First-principles data

| crystal | symmetry | system | measured | method | result |
|---|---|---|---|---|---|
| scandium gallium oxide ScGaO3 | R32, #155 | - | - | MACE-MPA-0 (machine-learned potential) | shear modulus (Hill average) 76.41 GPa; Young's modulus (Hill average) 200.4 GPa; elastic constant C11 304.9 GPa; elastic constant C12 140.8 GPa; elastic constant C13 112.0 GPa; elastic constant C33 264.7 GPa |
| ordered Cd0.5Zn0.5S | P3m1, #156 | -2% biaxial strain in the (11-20) plane | - | r2SCAN meta-GGA | calculated band gap 1.97 eV |
| CsCl-type MgPd | Pm-3m | +3% uniaxial strain along [001] | unstrained MgPd (Pm-3m): volume 15.19 Å³/atom (diffraction) | DFT-LDA | volume 14.9 Å³/atom |
| Mg3ZnS2Se2 | P3m1, #156 | - | - | DFT (PBEsol) | hole mass (harmonic mean over directions) 0.572 m_e |